DFT results

PBEsol run on Sn in P4/nmm, -2% uniaxial strain along [001] finished: density = 7.041 g/cm3, mean distance to the closest neighbouring atom = 3.034 Å, minimum distance from Sn to its nearest neighbors = 3.034 Å, largest Sn–ligand distance in the first coordination shell = 3.041 Å, mean strain normal to the load axis = 8.066 % [experimental value: unstrained Sn (phase not stated): density = 7.3 g/cm³ (293 K, higher of two allotrope values)]
PBE run on zinc-blende ZnS in F-43m, -1.6% uniaxial strain along [001] finished: density = 4.026 g/cm3, mean distance to the closest neighbouring atom = 2.355 Å, minimum distance from S to its nearest neighbors = 2.355 Å, largest S–ligand distance in the first coordination shell = 2.355 Å, mean strain normal to the load axis = 0.590 % [experimental value: unstrained ZnS (cubic, F-43m): density = 4.079 g/cm³ (single crystal, 302 K)]
PBEsol run on BiLi2O6P in R3 finished: density = 5.669 g/cm3, mean distance to the closest neighbouring atom = 1.832 Å, a = 5.067 Å, unit-cell parameter c = 13.82 Å, mean distance between the phosphorus site and the 6 closest atoms = 1.738 Å
PBEsol run on BaI2 in Pnma finished: density = 5.368 g/cm3, mean distance to the closest neighbouring atom = 3.467 Å, a = 8.763 Å, length of lattice vector b = 5.226 Å, unit-cell parameter c = 10.57 Å, average first-shell bond length around the I site = 3.812 Å [experimental value: density = 5.15 g/cm³ (C23), a = 8.922, b = 5.304, c = 10.695 Å (quoted from Brackett et al., on the paper's own axes)]
PBEsol run on AgI in Fm-3m finished: density = 7.280 g/cm3, mean distance to the closest neighbouring atom = 2.992 Å, a = 5.983 Å, mean distance between the iodine site and the 6 closest atoms = 2.992 Å [experimental value: AgI (α (hexagonal), P63mc): density = 5.683 g/cm³ (303 K)]
PBEsol run on rock-salt LaP in Fm-3m finished: density = 5.272 g/cm3, mean distance to the closest neighbouring atom = 2.991 Å, a = 5.982 Å, mean distance between the phosphorus site and the 6 closest atoms = 2.991 Å [experimental value: density = 5.22 g/cm³, a = 6.01 Å (rock-salt)]
PBEsol run on Pd7PtSi4 in Pmm2 finished: density = 10.37 g/cm3, mean distance to the closest neighbouring atom = 2.451 Å, a = 3.802 Å, length of lattice vector b = 5.507 Å, unit-cell parameter c = 8.049 Å, average first-shell bond length around the Pd site = 2.748 Å
r2SCAN run on MgO7Sn2Sr2 in P-421m finished: density = 4.564 g/cm3, mean distance to the closest neighbouring atom = 2.044 Å, a = 8.430 Å, unit-cell parameter c = 5.620 Å, mean distance between the tin site and the 4 closest atoms = 1.958 Å
PBEsol run on Zn3Zr in Pm-3m finished: density = 7.416 g/cm3, mean distance to the closest neighbouring atom = 2.834 Å, a = 4.007 Å, mean distance between the zinc site and the 12 closest atoms = 2.834 Å
PBEsol run on IrPtSi in F-43m finished: density = 13.80 g/cm3, mean distance to the closest neighbouring atom = 2.532 Å, a = 5.847 Å, mean distance between the iridium site and the 8 closest atoms = 2.532 Å
PBE+D3(BJ) run on HfPtSe4 in P2/m finished: density = 8.522 g/cm3, mean distance to the closest neighbouring atom = 2.575 Å, a = 5.881 Å, length of lattice vector b = 3.740 Å, unit-cell parameter c = 6.112 Å, angle β between the conventional lattice vectors a and c = 92.17 °
PBEsol run on CGeSn2 in R3m finished: density = 6.130 g/cm3, mean distance to the closest neighbouring atom = 2.340 Å, a = 3.918 Å, unit-cell parameter c = 39.38 Å, average first-shell bond length around the Sn site = 2.386 Å
PBEsol run on Ta3Sb in Pm-3n finished: density = 15.34 g/cm3, mean distance to the closest neighbouring atom = 2.698 Å, a = 5.241 Å, mean distance between the antimony site and the 12 closest atoms = 2.930 Å [experimental value: a = 5.259 Å (A15)]
PBEsol run on rocksalt LaS finished: density = 5.811 g/cm3, mean distance to the closest neighbouring atom = 2.902 Å, a = 5.803 Å, mean distance between the lanthanum site and the 6 closest atoms = 2.902 Å [experimental value: density = 5.75 g/cm³ (cubic), a = 5.85 Å]
PBE run on Mo2Si4VZr in Pmm2 finished: density = 6.013 g/cm3, mean distance to the closest neighbouring atom = 2.562 Å, a = 3.013 Å, length of lattice vector b = 7.842 Å, unit-cell parameter c = 5.218 Å, mean distance between the vanadium site and the 12 closest atoms = 2.824 Å
PBEsol run on rocksalt InP in Fm-3m finished: density = 5.958 g/cm3, mean distance to the closest neighbouring atom = 2.729 Å, a = 5.457 Å, mean distance between the phosphorus site and the 8 closest atoms = 3.011 Å [experimental value: InP (F-43m): density = 4.79 g/cm³ (theoretical density)]
PBEsol run on MoNbRu6 in P-6m2 finished: density = 11.77 g/cm3, mean distance to the closest neighbouring atom = 2.679 Å, a = 5.466 Å, unit-cell parameter c = 4.335 Å, mean distance between the niobium site and the 12 closest atoms = 2.712 Å
PBEsol run on InLiTe in Pnma finished: density = 5.353 g/cm3, mean distance to the closest neighbouring atom = 2.899 Å, a = 8.962 Å, length of lattice vector b = 4.615 Å, unit-cell parameter c = 7.480 Å, mean distance between the indium site and the 16 closest atoms = 3.650 Å
PBEsol run on In3PSb2 in I-4m2 finished: density = 5.465 g/cm3, mean distance to the closest neighbouring atom = 2.703 Å, a = 4.460 Å, unit-cell parameter c = 18.91 Å, mean distance between the indium site and the 4 closest atoms = 2.733 Å
PBE run on Ru4Ir in I4/mmm finished: density = 14.20 g/cm3, mean distance to the closest neighbouring atom = 2.681 Å, a = 2.699 Å, unit-cell parameter c = 19.14 Å, mean distance between the iridium site and the 12 closest atoms = 2.715 Å
PBEsol run on ordered Zr0.25Hf0.75O2 in Pmm2 finished: density = 5.090 g/cm3, mean distance to the closest neighbouring atom = 1.977 Å, a = 3.977 Å, length of lattice vector b = 6.434 Å, unit-cell parameter c = 9.623 Å, mean distance between the hafnium site and the 5 closest atoms = 2.017 Å
r2SCAN run on AlW7 in Cmmm finished: density = 17.31 g/cm3, mean distance to the closest neighbouring atom = 2.720 Å, a = 3.171 Å, length of lattice vector b = 4.475 Å, unit-cell parameter c = 17.76 Å, mean distance between the aluminum site and the 8 closest atoms = 2.716 Å
PBEsol run on ordered SrHf0.5Zr0.5O3 in Fm-3m finished: density = 6.432 g/cm3, mean distance to the closest neighbouring atom = 2.226 Å, a = 8.236 Å, closest interatomic contact involving zirconium = 2.065 Å
PBEsol run on GaAl3N4 in Cm, Cm order with 42% unlike pairs finished: density = 4.014 g/cm3, mean distance to the closest neighbouring atom = 1.898 Å